| formula | space group | case | measured | method | remark | result |
|---|---|---|---|---|---|---|
| LaAu2Cd2 | Fmmm | - | - | PBEsol | - | atomic volume 23 Å3/atom |
| Au2CdSiSeTe3 | Cm | - | - | HSE06 | - | calculated E_g 0.5 eV |
| CaMg2Se3 | Immm | - | - | PBEsol | - | incompressibility 60 GPa |
| MgHg3Se4 | P-43m | - | - | r2SCAN | - | D_calc 6.798 g/cm³; mean distance to the closest neighbouring atom 2.617 angstrom; cell parameter a 6.128 angstrom; average distance from the Se site to its 4 nearest neighbors 2.654 angstrom |
| RbNaPtC2 | P3m1 | - | - | PBEsol | - | Hill shear modulus 16.94 GPa; isotropic Young's modulus in the Voigt–Reuss–Hill (VRH) scheme 45.12 GPa; elastic stiffness coefficient c11 37.99 GPa; elastic stiffness coefficient c12 20.53 GPa; elastic stiffness coefficient c13 13.19 GPa |
| Ba2AsCl | R-3m | - | - | PET-OMAD-S (machine-learned potential) | without LO-TO splitting | highest Γ-point phonon frequency 145 cm⁻¹ |
| Ca2ZnPAs | Cmc21 | - | - | r2SCAN+D3(BJ) | - | hole effective mass m_h* harmonically averaged over directions 0.388 mₑ |
| CuHg2GaTeS3 | P1 | - | - | LDA | - | atomic volume 23 Å3/atom |
| Mn2Nb5 | R-3m | - | - | SevenNet-l3i5 (machine-learned potential) | - | Hill shear modulus 27.25 GPa; isotropic Young's modulus in the Voigt–Reuss–Hill (VRH) scheme 77.91 GPa; elastic stiffness coefficient c11 219.9 GPa; elastic stiffness coefficient c12 155.9 GPa; elastic stiffness coefficient c13 160.5 GPa; elastic stiffness coefficient c33 271.2 GPa |
| Co3Ni2 | C2/m | - | Co0.6Ni0.4 (alloy, Fm-3m): saturation moment per atom 1.33 μB | HSE06 | doubtful: the cell isn't fully relaxed | net magnetic moment μ 1.5 μB per atom |
| MgSn2As2 | Cmc21 | - | - | PBEsol | - | E_f -0.1 eV/atom |
| InGa2BAs4 | R3m | (0001)-plane biaxial strain: -0.8% | - | HISS | - | atomic volume 21 Å3/atom |
| LuAl2Si2 | P-3m1 | -1.6% biaxial strain in the (0001) plane | - | PET-OMat-S (machine-learned potential) | - | atomic volume 19 Å3/atom |
| BaSrCdCl6 | Imm2 | - | - | PBEsol | - | effective mass of electrons 0.66 mₑ |
| K2CdSiS3Te | Cm | lattice parameters set to Ag2CdSiS3Te values | - | HSE06 | - | lowest zone-centre optic mode frequency (negative when imaginary) -31.22 cm⁻¹ |
| ZrTiPd | P4/mmm | - | - | optB86b-vdW | - | electronic DOS in a window of about ±0.2 eV centered on the Fermi energy 0.758 states/eV per atom |
| pyrite-type PtP2 | - | - | - | HSE06 | - | E_f -0.9 eV/atom |
| BaZn2InSn | I-4m2 | - | - | PBEsol | - | lowest zone-centre optic mode frequency (negative when imaginary) 71.79 cm⁻¹; phonon-limited basal-plane resistivity at room temperature 15.40 μΩ cm; c-axis resistivity due to electron-phonon scattering at room temperature 38.11 μΩ cm; λ_e-ph 0.430; electron mean free path at room temperature 8.348 nm |
| NaGaO2 | I-42d | -2% biaxial strain in the (100) plane | - | PET-OMat-S (machine-learned potential) | - | strain energy 4.173 meV/atom; average in-plane stress (σ_xx + σ_yy)/2 (tensile > 0) -2.540 GPa |
| xenotime-type GdAsO4 | - | sheared by +1.12% between the [110] and [001] axes | unstrained GdAsO4 (I41/amd): highest zone-centre phonon 887 cm⁻¹ (polarised Raman) | HSE06 | without LO-TO splitting | highest Γ-point phonon frequency 894 cm⁻¹ |
| Be5SSe4 | R3m | - | - | PBEsol | without LO-TO splitting | highest Γ-point phonon frequency 614 cm⁻¹ |
| PtAu4 | I4/m | - | - | LDA | - | electronic DOS in a window of about ±0.2 eV centered on the Fermi energy 0.319 states/eV per atom |
| MgPtNiAl | F-43m | - | - | LDA | - | E_f -0.7 eV/atom |
| MgGeO3 | C2/m | - | MgGeO3 (R-3): bulk modulus 180 GPa (single crystal, high-pressure single-crystal X-ray diffraction) | rigid-ion Morse (force field) | - | incompressibility 124 GPa |
| LuScCCl2 | P2/m | - | - | r2SCAN+D3(BJ) | - | atomic volume 19 Å3/atom |
| Sc3Co6AlIn2 | C2/m | - | - | r2SCAN | - | E_f -0.2 eV/atom |
| GaAl3N4 | R-3m | - | Al0.75Ga0.25N (alloy, wurtzite, P63mc): band gap 5.25 eV (film, 300 K, deep-UV photoluminescence) | MN15 | - | calculated E_g 6.8 eV |
| In2Al2NSb3 | Pmm2 | - | - | PET-OMat-S (machine-learned potential) | - | E_f 0.0 eV/atom |
| Pb3Zn2S2Te3 | Cm | - | - | PBEsol | doubtful | effective mass of electrons 0.24 mₑ |
| HfTiSn2S4Se4 | P1 | - | - | vdW-DF-cx | doubtful: it includes the strain energy of another functional's geometry | mixing enthalpy with respect to Cm TiSnS2Se2 and Cm HfSnS2Se2 2.758 meV/atom |
| CuAu-ordered CuInTe2 | P-4m2 | - | CuInTe2 (chalcopyrite, I-42d): band gap 0.96 eV (300 K) | HSE06 | - | calculated minimum direct energy gap 0.813 eV |
| K3LaY2Te6 | C2/m | - | - | PBEsol | - | static k value 13 |